Hf4Au4InGa3 (space group P-43m); MACE-MPA-0 (machine-learned potential); bulk modulus 113 GPa
calcium yttrium tin oxide CaY$_{2}$SnO$_{6}$ (space group R3, #146), (10$\bar{1}$0) biaxial strain, ε = +3%; r²SCAN; volume 14.4 Å³/atom
Li3Ga (space group Fm-3m), on the lattice of Li3Au; WC; density of states within about 0.2 eV of the Fermi level 0.385 states/eV per atom; mean Fermi velocity 8.275 10⁵ m/s
CaMnSi2O6 (space group R-3), -3% uniaxial strain along [11-20], other dimensions held; r2SCAN+rVV10; net moment 0.50 μB/atom
ordered K$_{0.5}$Rb$_{0.5}$HF$_{2}$ (space group I422, #97); r²SCAN; energy of formation -2.41 eV/atom
RbTlBa2Br6 (space group R3); PET-OMat-S (machine-learned potential); energy of formation -1.97 eV/atom
BeCdSSe (space group Pmm2); PBEsol; static permittivity 9.7
rock-salt CrC, (110) biaxial strain, ε = +1.6%; r²SCAN; net moment 0.94 μB/atom
ordered WS$_{1.25}$Se$_{0.75}$ (space group P3m1, #156), under 1 GPa pressure; MS2; computed band gap 0.70 eV
RbTlO (space group R3m); PBEsol; elastic constant C13 13.69 GPa; elastic constant C33 53.38 GPa; elastic constant C44 11.55 GPa; Poisson's ratio (Hill average) 0.288; longitudinal speed of sound in a polycrystal 2.549 km/s; transverse speed of sound in a polycrystal 1.391 km/s
SnHgAg$_{2}$SeS$_{3}$ (space group Cm, #8); PET-OMAD-S+D3(BJ) (machine-learned potential); transverse speed of sound in a polycrystal 1.409 km/s; elastic Debye temperature 164.7 K
ordered ScAl$_{0.5}$Ga$_{0.5}$ (space group Fm$\bar{3}$m, #225); PBEsol (remark: without LO-TO splitting); top optical phonon 286 cm-1
BaGeSb (space group P$\bar{6}$m2, #187), using the BaGeAs cell parameters; r²SCAN; resistivity times mean free path, ρλ (along c) 31.73 10⁻¹⁶ Ω m²
ordered In$_{0.75}$Al$_{0.25}$Sb$_{0.25}$As$_{0.75}$ (space group Pm, #6); rev-vdW-DF2 (remark: doubtful: it includes the strain energy of another functional's geometry); energy of formation -0.21 eV/atom
ZnGeN$_{2}$ (space group R$\bar{3}$m, #166); r²SCAN; mean electron mass 0.36 m_e
YSeF (space group P4/nmm, #129); LDA (remark: without LO-TO splitting); top optical phonon 322 cm-1
tin hafnium oxide Sn$_{2}$HfO$_{4}$ (space group P4$_{2}$/mbc, #135); r2SCAN+rVV10; energy of formation -2.40 eV/atom
KRbLi2I4 (space group Amm2); DD-r2SCANH; computed band gap 6.34 eV
LuBaO$_{6}$Br (space group P312, #149), using the BaLuO$_{6}$I cell parameters; r2SCAN+D4; static permittivity 12.9
ordered Cd$_{0.4}$Zn$_{0.6}$O (space group Cm, #8); BEEF-vdW; volume 14.3 Å³/atom
Sr-Pt-Zn compound SrPtZn (space group P4/nmm, #129); PBEsol; lowest optical phonon at the zone centre (negative if imaginary) 66.79 cm⁻¹; resistivity from phonons at 300 K (in the basal plane) 10.73 μΩ cm; resistivity from phonons at 300 K (along c) 46.44 μΩ cm; electron-phonon coupling constant λ 0.132; electrons' mean free path at 300 K 20.20 nm
copper hafnium phosphide CuHfP$_{2}$ (space group P4/nmm, #129); MS2; computed band gap 0.00 eV
IrPtCu (space group P4/nmm); MACE-MPA-0 (machine-learned potential) (remark: without LO-TO splitting); top optical phonon 227 cm-1
Rh$_{4}$Sb$_{3}$AsSe$_{4}$ (space group R3, #146); HSE06; highest zone-centre vibration of the computed cell 269.1 cm⁻¹; energy of mixing from RhSbSe and RhAsSe in the P213 structure 19.64 meV/atom
tantalum vanadium nitride TaV$_{3}$N$_{4}$ (space group Cmm2, #35); SevenNet-l3i5 (machine-learned potential); bulk modulus 298 GPa
Nb-Ru-Al compound NbRu$_{2}$Al (space group Fm$\bar{3}$m, #225), under uniaxial strain of -1.6% in the [001] direction; r2SCAN+SOC; volume 14.5 Å³/atom; vs experimental value: unstrained NbRu2Al (Fm-3m): volume 14.43 Å³/atom (diffraction)
Mg2ScPd2 (space group C2/m), +1.6% uniaxial strain along [001]; HSE06 (remark: doubtful: the k-mesh, or the interpolation on it, may be too coarse); density of states within about 0.2 eV of the Fermi level 0.348 states/eV per atom
CdPb$_{3}$S$_{2}$Se$_{2}$ (space group R3m, #160), under uniaxial strain of -3% in the [11$\bar{2}$0] direction; PET-OMAD-S (machine-learned potential); energy relative to the unstrained cell 3.371 meV/atom; uniaxial stress, positive in tension -1.446 GPa
barium zinc cadmium oxide BaZnCdO$_{3}$ (space group Imm2, #44); HSE06; computed band gap 2.27 eV
cesium silver calcium hydride CsAgCaH$_{4}$ (space group I4mm, #107); r²SCAN; energy of formation -0.03 eV/atom
La-Pd-Sn compound LaPd$_{2}$Sn$_{2}$ (space group C2/m, #12); r²SCAN; mean distance from the La site to its 18 nearest neighbours 3.601 Å
Ca$_{2}$SeH$_{2}$ (space group P$\bar{3}$m1, #164); PBEsol; hole mass (harmonic mean over directions) 0.438 m_e; shear modulus (Hill average) 32.49 GPa; Young's modulus (Hill average) 79.38 GPa; elastic constant C11 83.34 GPa; elastic constant C12 23.24 GPa